{"formula": "delafossite CuAlO2", "sg": "R-3m", "case": "(01-12) surface", "xc": "HSE06, with the vacuum from r2SCAN", "HSE06 ionisation potential (IP) [eV]": 5.77, "HSE06 electron affinity [eV]": 2.29}
{"formula": "KNb3O12Se2", "sg": "R-3m", "case": "(10-14) slab", "xc": "HSE06, with the vacuum from r2SCAN+rVV10", "HSE06 ionisation potential (IP) [eV]": 8.58, "electron affinity χ of the lowest-energy surface calculated with HSE06 [eV]": 4.15}
{"formula": "CuPt-ordered GaAs0.5P0.5", "case": "(11-20) slab", "xc": "HSE06, with the vacuum from r2SCAN+rVV10", "HSE06 ionisation potential (IP) [eV]": 5.42, "HSE06 electron affinity [eV]": 3.67}
{"formula": "LiKSb2O6", "sg": "R3", "case": "(11-20) slab", "xc": "HSE06, with the vacuum from r2SCAN+rVV10", "HSE06 ionisation potential (IP) [eV]": 7.29, "electron affinity χ of the lowest-energy surface calculated with HSE06 [eV]": 4.66}
{"formula": "ZnBa2PN", "sg": "P2_1/m", "case": "(10-1) slab", "xc": "HSE06, with the vacuum from r2SCAN", "HSE06 ionisation potential (IP) [eV]": 2.28, "HSE06 electron affinity [eV]": 0.85}
{"formula": "BeInF5", "sg": "C2/c", "case": "(11-2) surface, against: InP", "xc": "HSE06, with the vacuum from r2SCAN+rVV10", "HSE06 ionisation potential (IP) [eV]": 12.06, "HSE06 electron affinity [eV]": 4.30}
{"formula": "half-Heusler IrHfSb", "case": "(110) slab", "xc": "HSE06, with the vacuum from r2SCAN+rVV10", "HSE06 ionisation potential (IP) [eV]": 4.44, "HSE06 electron affinity [eV]": 2.68}
{"formula": "Li2PbZnO4", "sg": "I-4", "case": "(100) surface", "xc": "HSE06, with the vacuum from r2SCAN+rVV10", "HSE06 ionisation potential (IP) [eV]": 8.54, "HSE06 electron affinity [eV]": 6.13}
{"formula": "Au2LiKO4", "sg": "Pmmm", "case": "(100) slab", "xc": "HSE06, with the vacuum from r2SCAN+rVV10", "HSE06 ionisation potential (IP) [eV]": 4.69, "electron affinity χ of the lowest-energy surface calculated with HSE06 [eV]": 1.72}
{"formula": "Zn2HgF6", "sg": "Pnma", "case": "(100) slab", "xc": "HSE06, with the vacuum from r2SCAN+rVV10", "HSE06 ionisation potential (IP) [eV]": 9.02, "HSE06 electron affinity [eV]": 4.75}
{"formula": "AlGaCu2O4", "sg": "C2/m", "case": "(10-1) slab", "xc": "HSE06, with the vacuum from r2SCAN", "HSE06 ionisation potential (IP) [eV]": 5.78, "HSE06 electron affinity [eV]": 2.84}
{"formula": "chalcopyrite ZnGeP2", "sg": "I-42d", "case": "(110) surface", "xc": "HSE06, with the vacuum from r2SCAN+rVV10", "HSE06 ionisation potential (IP) [eV]": 5.66, "electron affinity χ of the lowest-energy surface calculated with HSE06 [eV]": 3.79, "measured": "ZnGeP2 (I-42d): electron affinity = 3.58 eV"}
{"formula": "AlGa7Be3I16", "sg": "P1", "case": "(20-1) slab, against: Si", "xc": "HSE06, with the vacuum from r2SCAN+rVV10", "HSE06 ionisation potential (IP) [eV]": 5.77, "HSE06 electron affinity [eV]": 2.90}
{"formula": "α-germanium(II) sulfide", "case": "(011) slab", "xc": "HSE06, with the vacuum from r2SCAN+rVV10", "HSE06 ionisation potential (IP) [eV]": 5.61, "HSE06 electron affinity [eV]": 4.00, "measured": "GeS (Pnma): electron affinity = 4.11 eV (photoemission ionisation energy minus band gap); GeS (orthorhombic (GeS-type, Pnma)): ionisation energy = 5.7 eV (photoemission)"}
{"formula": "Cu2Al2SeS3", "sg": "Pm", "case": "(100) surface", "xc": "HSE06, with the vacuum from r2SCAN+rVV10", "HSE06 ionisation potential (IP) [eV]": 5.45, "electron affinity χ of the lowest-energy surface calculated with HSE06 [eV]": 3.05}
{"formula": "zinc-blende beryllium telluride", "case": "(110) slab", "xc": "HSE06, with the vacuum from r2SCAN+rVV10", "HSE06 ionisation potential (IP) [eV]": 5.66, "HSE06 electron affinity [eV]": 2.99}